crystal, symmetry, system, theory, remark, result, measured
strontium lithium phosphide (SrLiP), No. 194, -, PET-OMAD-S (machine-learned potential), -, volume 22 Å³/atom, -
B2 GaRu, No. 221, -, PET-MAD-S 1.6 (machine-learned potential), -, volume 13 Å³/atom, volume = 13.64 Å³/atom (diffraction)
2H-SiC, -, ε_biax = +1.6% in the (11-20) plane, PBE+D4, -, strain energy Es 8.771 meV atom⁻¹; average in-plane stress (tensile positive) 8.481 GPa, -
ZrTaSi2, P4/mmm, -, MACE-MPA-0 (machine-learned potential), without LO-TO splitting, maximum zone-center phonon frequency (no LO-TO splitting) 370 1/cm, -
B2 AlCo, No. 221, -, DFT (r2SCAN), -, volume 11 Å³/atom, -
intermetallic TiNb2Al, No. 123, -, DFT (r2SCAN), -, frequency of the lowest Γ-point optical mode (negative values denote imaginary frequencies) 137.1 1/cm, -
wurtzite AgI, -, at 2 GPa, PBEsol+D3, without LO-TO splitting, maximum zone-center phonon frequency (no LO-TO splitting) 159 1/cm, "AgI (P63mc): highest zone-centre phonon = 112 cm⁻¹ (nanostructure, Raman scattering)"
IrRh, P4/mmm, -, PET-OMAD-S (machine-learned potential), -, volume 14 Å³/atom, -
beta-NaN3, -, ε_biax = -1.6% in the (0001) plane, PET-OMAD-S (machine-learned potential), -, strain energy Es 0.678 meV atom⁻¹; average in-plane stress (tensile positive) -0.487 GPa, -
lithium palladium hydride (Li2PdH2), No. 139, -, DFT (r2SCAN), -, density of states within about 0.2 eV of the Fermi energy 0.077 states/eV per atom, -
intermetallic Pt2Ga3, No. 164, -, DFT-PBE, doubtful: it includes the strain energy of another functional's geometry, enthalpy of formation -0.6 eV/atom, -
AlBNP, No. 156, +1% [11-20] uniaxial strain, DFT-PBEsol, -, average lateral strain -0.169 %, -